NbWB2 [Pmc21]
functional: DFT (r2SCAN)
V/N: 11 Å³ per atom

AlTa$_{3}$C$_{2}$ MAX phase, at 4 GPa
functional: PET-MAD-S 1.6 (machine-learned potential)
V/N: 13 Å³ per atom
measured: AlTa3C2 (P63/mmc) at ambient pressure: volume 13.32 Å³/atom (293 K, diffraction)

CuMoTiHf [P4mm, no. 99]
functional: DFT (PBEsol)
V/N: 16 Å³ per atom

IrTiP [F-43m, no. 216], at 2 GPa
functional: hybrid DFT (HSE06)
V/N: 16 Å³ per atom

AlHg$_{2}$AgTe$_{4}$ [I-42m, no. 121], at 1.5 GPa
functional: r2SCAN+rVV10
V/N: 31 Å³ per atom

K2OsO2Br3Cl [Fmm2]
functional: MACE-MPA-0+D3(BJ) (machine-learned potential)
V/N: 27 Å³ per atom

ordered Ga$_{0.5}$Al$_{0.5}$N [R3m, no. 160], +1% biaxial strain in the (10-10) plane
functional: DFT (PBEsol)
V/N: 11 Å³ per atom

ZrSnGe$_{2}$O$_{7}$ [C2, no. 5]
functional: hybrid DFT (HSE06)
V/N: 14 Å³ per atom

Pt$_{3}$MgO$_{8}$ [R-3m, no. 166]
functional: r2SCAN+D3(BJ)-ATM
V/N: 12 Å³ per atom

BaCO$_{3}$ (barium carbonate) [R3m, no. 160]
functional: r2SCAN+rVV10
remark: doubtful: it relaxed to a cell whose proportions differ from the given one's by over 8%
V/N: 14 Å³ per atom
measured: BaCO3 (Pnma): volume 15.23 Å³/atom (diffraction)

MgCaBaTe$_{3}$ [Cmcm, no. 63], -3% biaxial strain in the (100) plane
functional: PET-OMat-S (machine-learned potential)
V/N: 34 Å³ per atom

ordered Hg$_{0.5}$Zn$_{0.5}$Se [Cm, no. 8], at 1 GPa
functional: PET-MAD-S 1.6 (machine-learned potential)
V/N: 25 Å³ per atom

Nb2Ni3RhAl6 [I4mm]
functional: DFT (r2SCAN)
V/N: 14 Å³ per atom

WNbS$_{4}$ [P2/m, no. 10]
functional: GFN1-xTB (tight binding)
V/N: 16 Å³ per atom

CdZn4Se4Te [Cm]
functional: hybrid DFT (HSE06)
V/N: 25 Å³ per atom

GaGeS [R-3m, no. 166]
functional: rev-vdW-DF2
V/N: 23 Å³ per atom

ordered ScTe$_{0.5}$S$_{0.5}$ [P6$_{3}$/mmc, no. 194], -3.6% biaxial strain in the (0001) plane
functional: OFR2
V/N: 20 Å³ per atom

SrCaPt3Zn [R3m], -0.75% uniaxial strain along [1-100]
functional: hybrid DFT (HSE06)
V/N: 19 Å³ per atom

RuSrO$_{4}$F [C2/m, no. 12]
functional: DFT (r2SCAN)
V/N: 19 Å³ per atom

AlHg$_{3}$La [I4mm, no. 107], -1% biaxial strain in the (001) plane
functional: r2SCAN+SOC
V/N: 24 Å³ per atom

Co$_{2}$YSiSb [I4mm, no. 107]
functional: DFT (PBEsol)
V/N: 16 Å³ per atom

SnMoS$_{2}$Se$_{2}$ [P-6m2, no. 187]
functional: r2SCAN+D3(BJ)
V/N: 22 Å³ per atom

CdO (cadmium oxide) [R3m, no. 160], -1% uniaxial strain along [0001]
functional: DFT (r2SCAN)
V/N: 16 Å³ per atom
measured: unstrained CdO (Fm-3m): volume 12.94 Å³/atom (diffraction)

Pt$_{4}$VMnTa$_{2}$ [Cmmm, no. 65]
functional: DFT (PBEsol)
V/N: 15 Å³ per atom

ordered Ba$_{0.5}$Ca$_{0.5}$Si$_{2}$ [C222$_{1}$, no. 20]
functional: HISS
V/N: 23 Å³ per atom

AsTe$_{3}$ [P4/mmm, no. 123]
functional: DFT (PBEsol)
V/N: 28 Å³ per atom

zinc-blende indium antimonide [F-43m, no. 216]
functional: DFT (r2SCAN)
V/N: 35 Å³ per atom
measured: volume 33.98 Å³/atom (diffraction)

SrNiZnAl2 [I4mm]
functional: HSEsol
V/N: 19 Å³ per atom

ZnRhSr$_{2}$ [Amm2, no. 38]
functional: DFT-LDA
V/N: 25 Å³ per atom

Al$_{3}$Pt [Pm-3m, no. 221]
functional: DFT-LDA
V/N: 15 Å³ per atom

Al$_{2}$Ru$_{3}$W [P4/mmm, no. 123]
functional: DFT (r2SCAN)
V/N: 14 Å³ per atom

SnSrLi$_{2}$Te$_{4}$ [I-42m, no. 121]
functional: BLYP
remark: doubtful: it relaxed to a cell whose proportions differ from the given one's by over 8%
V/N: 36 Å³ per atom